Computed values

compound  space group  case  experimental value  functional  remark  result
luzonite-type Al<sub>0.25</sub>Ga<sub>0.75</sub>As  -  -  -  DFT-PBEsol  doubtful  mean electronic relative permittivity 13.38; long-wavelength refractive index (mean over directions) 3.659
MgSnN<sub>2</sub>  P3m1, #156  -  MgSnN2 (alloy, Fm-3m): band gap = 2.3 eV  DFT-HSE06  -  computed band gap 0.60 eV
BaClBr  P4/nmm, #129  -  -  rev-vdW-DF2  doubtful: it includes the strain energy of another functional's geometry  formation energy -2.66 eV per atom
TiTaAlC (11-20)  P6<sub>3</sub>mc, #186  4.6-Å-thick slab  -  PET-MAD-S 1.6 (machine-learned potential)  -  surface energy 2.83 J/m²
fluorite-type PtSn<sub>2</sub>  -  -  -  DFT-r2SCAN  -  density of states within about 0.4 eV of the Fermi level 0.301 states/eV per atom
Pt<sub>3</sub>Se<sub>4</sub>Te<sub>2</sub>  P3m1, #156  two-dimensional structure, 1 ML  -  PBE+D3(BJ)  -  density of states within about 0.2 eV of the Fermi level 0.277 states/eV per atom
Li<sub>4</sub>RhH<sub>4</sub>  I4/m, #87  neutral V<sub>H</sub> defect, 36-atom supercell  -  DFT-r2SCAN  -  density of states within about 0.4 eV of the Fermi level 0.127 states/eV per atom
beta-Sn  I41/amd  Al substituting for Sn, 3.12% Al  -  DFT-PBE  -  lattice constant a 5.913 Å; lattice constant c 3.213 Å; mean distance from the doped site to its 6 nearest neighbours 2.971 Å; change in volume per atom -1.061 %